First-principles data

YAu (Cmcm); r²SCAN; shear modulus 17.7 GPa; Young's modulus of elasticity 49.9 GPa; Poisson's ratio 0.41; theoretical density 9.98 g cm⁻³; bulk modulus B 88.5 GPa; A^U 11
Gd3CuGeS7 (P63); r²SCAN; shear modulus 34.8 GPa; Young's modulus of elasticity 89.3 GPa; Poisson's ratio 0.28; theoretical density 5.53 g cm⁻³; bulk modulus B 67.2 GPa; A^U 0.70 [lab value: density 5.6055 g/cm³ (hexagonal, calculated from X-ray cell)]
Ca2PdCuSb2 (P-6m2); r²SCAN; shear modulus 29.1 GPa; Young's modulus of elasticity 75.1 GPa; Poisson's ratio 0.29; theoretical density 5.63 g cm⁻³; bulk modulus B 53.5 GPa; A^U 0.52
Zr2Ni3CuGa2 (P3m1); r²SCAN; shear modulus 74.7 GPa; Young's modulus of elasticity 194 GPa; Poisson's ratio 0.30; theoretical density 8.00 g cm⁻³; bulk modulus B 158 GPa; A^U 0.07
lithium borocarbide (P63/mmc); r²SCAN; shear modulus 140 GPa; Young's modulus of elasticity 324 GPa; Poisson's ratio 0.16; theoretical density 2.17 g cm⁻³; bulk modulus B 129 GPa; A^U 4.3
hexagonal tungsten disilicide (P6222); r²SCAN; shear modulus 166 GPa; Young's modulus of elasticity 404 GPa; Poisson's ratio 0.22; theoretical density 9.96 g cm⁻³; bulk modulus B 238 GPa; A^U 0.08 [lab value: density 10.12 g/cm³ (CrSi2 type (C40), X-ray density); WSi2 (I4/mmm): shear modulus 204 GPa, Young's modulus 467.9 GPa, Poisson's ratio 0.14, bulk modulus 222 GPa]
MoSb2O6 (P-1); r²SCAN; shear modulus 33.1 GPa; Young's modulus of elasticity 80.6 GPa; Poisson's ratio 0.22; theoretical density 5.60 g cm⁻³; bulk modulus B 46.9 GPa; A^U 0.45
thoreaulite (SnTa2O6); r²SCAN; shear modulus 71.4 GPa; Young's modulus of elasticity 180 GPa; Poisson's ratio 0.26; theoretical density 8.20 g cm⁻³; bulk modulus B 121 GPa; A^U 0.74
BaSrPdO3 (Imm2); r²SCAN; shear modulus 52.7 GPa; Young's modulus of elasticity 135 GPa; Poisson's ratio 0.28; theoretical density 6.44 g cm⁻³; bulk modulus B 99.3 GPa; A^U 0.65
La8MgAl7O24 (Pm-3m); r²SCAN; shear modulus 111 GPa; Young's modulus of elasticity 282 GPa; Poisson's ratio 0.27; theoretical density 6.44 g cm⁻³; bulk modulus B 201 GPa; A^U 0.29
Ba2Pt6ZnSi (R-3m); r²SCAN; shear modulus 29.0 GPa; Young's modulus of elasticity 80.0 GPa; Poisson's ratio 0.38; theoretical density 11.9 g cm⁻³; bulk modulus B 109 GPa; A^U 0.93
Sc2NiGa3 (Cm); r²SCAN; shear modulus 59.2 GPa; Young's modulus of elasticity 149 GPa; Poisson's ratio 0.26; theoretical density 5.94 g cm⁻³; bulk modulus B 101 GPa; A^U 0.20
GdS (Fm-3m); r²SCAN; shear modulus 47.8 GPa; Young's modulus of elasticity 123 GPa; Poisson's ratio 0.28; theoretical density 7.20 g cm⁻³; bulk modulus B 94.5 GPa; A^U 2.7 [lab value: density 7.26 g/cm³ (cubic), bulk modulus 120 GPa]
CrCl3·6H2O (C2/c); r2SCAN+U+rVV10; shear modulus 8.3 GPa; Young's modulus of elasticity 22.3 GPa; Poisson's ratio 0.34; theoretical density 1.96 g cm⁻³; bulk modulus B 21.5 GPa; A^U 0.84 [lab value: density 1.835 g/cm³ (bright green isomer, (Cr(H2O)4Cl2)Cl.2H2O, 298 K)]
Ca2PtCu3Ga4 (P-4m2); r²SCAN; shear modulus 33.0 GPa; Young's modulus of elasticity 87.7 GPa; Poisson's ratio 0.33; theoretical density 7.01 g cm⁻³; bulk modulus B 84.4 GPa; A^U 0.25
ZrIrAl5 (P4/mmm); r²SCAN; shear modulus 79.1 GPa; Young's modulus of elasticity 197 GPa; Poisson's ratio 0.24; theoretical density 5.84 g cm⁻³; bulk modulus B 127 GPa; A^U 0.14
SrCaPdZn (R3m); r2SCAN+rVV10; shear modulus 11.1 GPa; Young's modulus of elasticity 29.6 GPa; Poisson's ratio 0.33; theoretical density 4.08 g cm⁻³; bulk modulus B 26.4 GPa; A^U 1.3
SrAgScTe3 (Cmcm); r2SCAN+rVV10; shear modulus 19.9 GPa; Young's modulus of elasticity 51.8 GPa; Poisson's ratio 0.31; theoretical density 5.99 g cm⁻³; bulk modulus B 44.3 GPa; A^U 1.9
LaY2Ag2Al7 (R-3m); r²SCAN; shear modulus 62.4 GPa; Young's modulus of elasticity 152 GPa; Poisson's ratio 0.22; theoretical density 5.01 g cm⁻³; bulk modulus B 89.1 GPa; A^U 0.01
Rh3Sn (I4/mmm); r²SCAN; shear modulus 86.1 GPa; Young's modulus of elasticity 229 GPa; Poisson's ratio 0.33; theoretical density 11.7 g cm⁻³; bulk modulus B 222 GPa; A^U 0.31
La4PtAl12 (Im-3m); r²SCAN; shear modulus 62.3 GPa; Young's modulus of elasticity 148 GPa; Poisson's ratio 0.19; theoretical density 5.03 g cm⁻³; bulk modulus B 78.6 GPa; A^U 0.03
Li4P2O8·4H2O (P21/c); r²SCAN; shear modulus 21.1 GPa; Young's modulus of elasticity 54.2 GPa; Poisson's ratio 0.28; theoretical density 1.98 g cm⁻³; bulk modulus B 40.9 GPa; A^U 0.19
Zr4Rh3Pd (Pm); r²SCAN; shear modulus 34.6 GPa; Young's modulus of elasticity 96.5 GPa; Poisson's ratio 0.39; theoretical density 8.84 g cm⁻³; bulk modulus B 143 GPa; A^U 1.8
TaS4 (C2/c); r2SCAN+rVV10; shear modulus 11.3 GPa; Young's modulus of elasticity 29.3 GPa; Poisson's ratio 0.29; theoretical density 4.60 g cm⁻³; bulk modulus B 17.8 GPa; A^U 7.8
ErPt (Pnma); r²SCAN; shear modulus 37.2 GPa; Young's modulus of elasticity 101 GPa; Poisson's ratio 0.36; theoretical density 14.2 g cm⁻³; bulk modulus B 115 GPa; A^U 0.59
Pt9Ga2Sb (P4/mmm); r²SCAN; shear modulus 65.7 GPa; Young's modulus of elasticity 180 GPa; Poisson's ratio 0.37; theoretical density 18 g cm⁻³; bulk modulus B 229 GPa; A^U 0.08
RbGdO2 (R-3m); r²SCAN; shear modulus 47.8 GPa; Young's modulus of elasticity 120 GPa; Poisson's ratio 0.26; theoretical density 6.44 g cm⁻³; bulk modulus B 82.3 GPa; A^U 0.74
Ca3Zn2Ga (P-3m1); r²SCAN; shear modulus 26.3 GPa; Young's modulus of elasticity 64.4 GPa; Poisson's ratio 0.22; theoretical density 3.65 g cm⁻³; bulk modulus B 39.0 GPa; A^U 1.2
ZrIr2Zn (P4/mmm); r²SCAN; shear modulus 83.6 GPa; Young's modulus of elasticity 222 GPa; Poisson's ratio 0.33; theoretical density 14.5 g cm⁻³; bulk modulus B 219 GPa; A^U 0.63
Hf2Ni2Rh4C (I4/mmm); r²SCAN; shear modulus 98.0 GPa; Young's modulus of elasticity 258 GPa; Poisson's ratio 0.32; theoretical density 12.4 g cm⁻³; bulk modulus B 233 GPa; A^U 0.21
Ti4SnC2P (P-6m2); r²SCAN; shear modulus 116 GPa; Young's modulus of elasticity 283 GPa; Poisson's ratio 0.21; theoretical density 5.51 g cm⁻³; bulk modulus B 165 GPa; A^U 0.02
K2NiF4-type rubidium tetrafluorozincate (I4/mmm); r²SCAN; shear modulus 19.7 GPa; Young's modulus of elasticity 51.7 GPa; Poisson's ratio 0.31; theoretical density 4.44 g cm⁻³; bulk modulus B 46.3 GPa; A^U 0.83